Calculated properties

## L12-ordered Pt<sub>3</sub>Co, +1% uniaxial strain along [001], other dimensions held
r2SCAN results
magnetic moment per atom: 0.76 μB/atom
experimental value: unstrained Co0.25Pt0.75 (Pm-3m): saturation moment per atom = 0.61 μB

## Ru11Si5 (space group Pm-3m)
r2SCAN+rVV10 results
magnetic moment per atom: 0.29 μB/atom

## lanthanum gadolinium oxide (LaGdO<sub>3</sub>) (space group P2/c, monoclinic)
HISS results
magnetic moment per atom: 1.40 μB/atom

## Mn<sub>4</sub>CrNb<sub>5</sub> (space group P4/mmm, tetragonal)
r2SCAN results
magnetic moment per atom: 0.07 μB/atom